YScGa₄N₆ in Cm, substitutional Zn on the Ga site (site 2 of 2), 8.33% Zn doping / PBEsol / theoretical widest gap near the Fermi level 2.465 eV / theoretical gap between filled and empty levels 0.000 eV
MgZn3O4 in Pm, Al substituting for Zn (site 2 of 3), 8.33% Al / LDA / theoretical widest gap near the Fermi level 1.281 eV / theoretical gap between filled and empty levels 0.000 eV [measured: MgZn3O4 (alloy, P63mc): band gap = 3.83 eV (film, optical absorption)]
InAlN2 in Pmn21, neutral Al-on-In antisite, 32-atom cell / LDA / theoretical widest gap near the Fermi level 1.397 eV / theoretical gap between filled and empty levels 1.397 eV [measured: Al0.5In0.5N (alloy, wurtzite, P63mc): optical gap = 2.56 eV (film, sputtered on sapphire, degenerate n-type 10^20-10^21 cm-3, Burstein-Moss shifted)]
Li₂PNO₂ in Cmc2₁, neutral interstitial N, simulation box of 48 atoms / PBEsol / theoretical widest gap near the Fermi level 3.554 eV / theoretical gap between filled and empty levels 0.917 eV
Al₄GaN₅ in R3m / r²SCANh / theoretical widest gap near the Fermi level 4.163 eV / theoretical gap between filled and empty levels 4.163 eV
pyrite FeS₂ in Pa3̄ / HSE06 / theoretical widest gap near the Fermi level 1.849 eV / theoretical gap between filled and empty levels 1.849 eV
RbLi₆BiO₆ in R3̄m / MS2 / theoretical widest gap near the Fermi level 2.711 eV / theoretical gap between filled and empty levels 1.910 eV
BN, atomically thin sheet, +1.6% in-plane biaxial strain / LDA / theoretical widest gap near the Fermi level 4.441 eV / theoretical gap between filled and empty levels 4.441 eV
In₂GaAlO₆ in R3, substitutional Ge on the Ga site, 1 out of 4 / PBE / theoretical widest gap near the Fermi level 1.747 eV / theoretical gap between filled and empty levels 0.000 eV
zinc-blende InP in F4̄3m, neutral P on the In site, simulation box of 32 atoms / PBE0@PBE / theoretical widest gap near the Fermi level 1.257 eV / theoretical gap between filled and empty levels 1.257 eV [measured: undoped InP (F-43m): band gap = 1.41 eV (direct)]
K₂TaNbO₆ in C2, substitutional N on the O site (site 1 of 5), 1 out of 18 / PBE0@PBE (remark: doubtful: the cells may differ in a second way, such as a distortion that only some of them made, so their differences needn't come from the stated change) / theoretical widest gap near the Fermi level 2.600 eV / theoretical gap between filled and empty levels 2.600 eV [measured: undoped KTa0.5Nb0.5O3 (alloy): band gap = 3.6 eV]
Al2CS in R3m / HSE06 (remark: doubtful: the step to a band edge, which was taken from another method's bands, may not hold here) / theoretical widest gap near the Fermi level 1.744 eV / theoretical gap between filled and empty levels 1.744 eV
InGaO₃ in R3̄, neutral interstitial In, simulation box of 40 atoms / PBE / theoretical widest gap near the Fermi level 1.135 eV / theoretical gap between filled and empty levels 0.000 eV [measured: undoped InGaO3 (β-Ga2O3 type, C2/m): band gap = 3.3 eV (approximate)]
Zn₃S₂Se in P3m1, neutral vacancy on the Se sublattice (site 1 of 2), simulation box of 36 atoms / LDA / theoretical widest gap near the Fermi level 1.359 eV / theoretical gap between filled and empty levels 1.359 eV
SrMg₂Bi₂ in P3̄m1, neutral Mg on the Sr site, simulation box of 30 atoms / r2SCAN (remark: doubtful) / theoretical widest gap near the Fermi level 0.673 eV
KBiS2 in R-3m, Cl substituting for S, 1 in 14 / HSE06 / theoretical widest gap near the Fermi level 1.662 eV / theoretical gap between filled and empty levels 0.000 eV / largest spin moment on one atom 0.070 μB [measured: undoped KBiS2 (R-3m): band gap = 1.55 eV (powder, diffuse reflectance)]
Sc₃AlGa₂N₆ in C2/m, neutral vacancy on the Ga sublattice, simulation box of 36 atoms / PBE / theoretical widest gap near the Fermi level 1.529 eV / theoretical gap between filled and empty levels 0.000 eV
Si₃Ge₃N₈ in Cc / rev-vdW-DF2 / theoretical widest gap near the Fermi level 3.463 eV / theoretical gap between filled and empty levels 3.463 eV
HfZrTi₂O₈ in Cmm2 / HSEsol / theoretical widest gap near the Fermi level 3.856 eV / theoretical gap between filled and empty levels 3.856 eV
Cs₂LiGaF₆ in P3̄m1, neutral vacancy on the F sublattice, simulation box of 30 atoms / PBE0 / theoretical widest gap near the Fermi level 4.933 eV / theoretical gap between filled and empty levels 2.841 eV / net spin moment of the cell 1 μB / largest spin moment on one atom 0.118 μB
GeSi₄C₅ in I4̄m2 / GFN1-xTB (tight binding) / theoretical widest gap near the Fermi level 2.027 eV / theoretical gap between filled and empty levels 2.027 eV
HfZrGe₂O₈ in I4̄, neutral interstitial Li, simulation box of 24 atoms / PBEsol / theoretical widest gap near the Fermi level 3.823 eV / theoretical gap between filled and empty levels 0.000 eV
Ga₃Al₂NP₄ in Cm, neutral interstitial Ga, simulation box of 30 atoms / SCAN / theoretical widest gap near the Fermi level 0.367 eV / theoretical gap between filled and empty levels 0.000 eV
AuBr in Fddd, at a (110) biaxial strain of +2% / PBE / theoretical widest gap near the Fermi level 2.016 eV / theoretical gap between filled and empty levels 2.016 eV